First-principles data

formula  space group  method  V/N [Å^3/atom]  expt.
V5Si3  I4/mcm  rVV10  13.1  volume = 13.21 Å³/atom (diffraction)
Cd2SnO4  Pbam  optB86b-vdW  12.8  volume = 12.51 Å³/atom (diffraction)
Ba2BiFeS5  No. 62  r2SCAN+D3  26.5  volume = 26.52 Å³/atom (293 K, diffraction)
L12 YPd3  No. 221  LAK  18.5  volume = 16.89 Å³/atom (diffraction)
PrB6  No. 221  HSEsol  9.9  volume = 10.00 Å³/atom (diffraction)
double perovskite Ba2NiWO6  -  r2SCANh  13.1  volume = 13.12 Å³/atom (diffraction)
CaWO4  I41/a  DFT-PBEsol  12.8  volume = 13.02 Å³/atom (298 K, diffraction)
CaO  -  MS2  13.8  volume = 13.94 Å³/atom (298 K, diffraction)
Rh2TiSn  No. 139  PBE+D3  15.3  -
tetragonal BiOCl  No. 129  DFT-HSE06  19.8  volume = 18.52 Å³/atom (diffraction)
1T-PtS2  No. 164  r2SCAN+rVV10  18.7  volume = 18.26 Å³/atom (diffraction)
rock-salt LaP  No. 225  rev-vdW-DF2  27.3  volume = 27.18 Å³/atom (diffraction)
T′-Nd2CuO4  I4/mmm  optB86b-vdW  13.6  volume = 13.57 Å³/atom (293 K, diffraction)
rock-salt YbS  -  PBEsol, at 300 K with vibrations, on the crystal relaxed again in that  20.7  volume = 22.87 Å³/atom (diffraction)
A15 V3Sn  No. 223  r2SCANh  16.3  volume = 15.39 Å³/atom (diffraction)
Mg7Si4O14(OH)2  No. 5  DFT-r2SCAN  9.3  Mg7Si4O14(OH)2 (Pmma): volume = 9.28 Å³/atom (diffraction)
YAu2  I4/mmm  vdW-DF-cx  20.3  -
dwornikite (NiSO4·H2O)  -  DFT-PBE  9.9  volume = 9.52 Å³/atom (273 K, diffraction)
L12 ScRh3  -  BEEF-vdW  15.3  volume = 14.81 Å³/atom (diffraction)
clinopyroxene LiCrGe2O6  No. 14  PBE+D3  10.9  volume = 10.79 Å³/atom (295 K, diffraction)
CsErZnTe3  Cmcm  revPBE+D3  34.4  volume = 35.01 Å³/atom (153 K, diffraction)
demicheleite-(Br) (BiSBr)  Pnma  vdW-DF2  31.5  volume = 26.00 Å³/atom (diffraction)
SrMgF4  No. 4  DFT-PBEsol  13.2  volume = 13.20 Å³/atom (150 K, diffraction)
ScAu  No. 221  r2SCAN+rVV10  19.1  volume = 19.14 Å³/atom (diffraction)